First-principles data

HfW2TiSi4 in Pm, +1% biaxial strain in the (001) plane
functional: DFT-PBE
computed bandgap: 0.00 eV

ZrGe2SiO8 in C2, #5
functional: DFT-PBEsol
formation energy per atom: -2.28 eV atom⁻¹

InB7N8 in Cmm2
functional: PBE+D3(BJ)
D_calc: 3.193 g/cm3
average distance from each atom to its closest neighbor: 1.492 angstrom
unit-cell parameter a: 5.318 angstrom
b-axis lattice constant: 12.94 angstrom
unit cell dimension c: 4.574 angstrom
mean distance between the indium site and the 3 closest atoms: 1.871 angstrom

corundum-type In2O3 in R-3c, +0.75% uniaxial strain along [11-20]
functional: DFT-PBEsol
average lateral strain: -0.270 %

beta-Si3N4, +1.2% isotropic strain within the (0001) plane
functional: SevenNet-l3i5 (machine-learned potential)
E_strain: 4.902 meV atom⁻¹
direction-averaged in-plane stress σip (positive for tension): 6.086 GPa

ordered Sc0.25In0.25Al0.5N in P4/mmm, #123
functional: PET-OMat-S (machine-learned potential)
elastic stiffness constant C44: 170.1 GPa
Voigt-Reuss-Hill Poisson ratio ν_VRH: 0.226
longitudinal sound velocity vl (polycrystalline): 8.559 km s⁻¹
polycrystalline transverse sound velocity: 5.093 km s⁻¹
Debye temperature ΘD from the average sound velocity: 763.9 K

TiSi2 in Immm, #71
functional: DFT-PBE
DOS at EF: 0.466 states/eV per atom
average band velocity magnitude at EF: 6.083 10⁵ m/s

wurtzite GaAs in P63mc, #186
functional: DFT (LDA)
computed smallest valence-to-conduction band gap at the same k-point: 0.424 eV
experiment: GaAs (zincblende, F-43m): band gap 1.42 eV (300 K, spectroscopic ellipsometry)

ordered CuAl0.5Ga0.5O2 in P312, #149
functional: vdW-DF-C09
electron band mass: 0.53 m_e

ordered Hf0.25Ti0.75O2 in Cmmm, #65, +2% [100] uniaxial strain
functional: DFT-PBE
mean atomic volume: 11.3 Å3/atom

ordered ZrSe0.5Te1.5 in P3m1, #156
functional: rVV10
electronic DOS in a window of about ±0.4 eV centered on the Fermi energy: 0.421 states/eV per atom

Pt3CoGe2Si2 in Pm, #6
functional: DFT-PBE
formation energy per atom: -0.53 eV atom⁻¹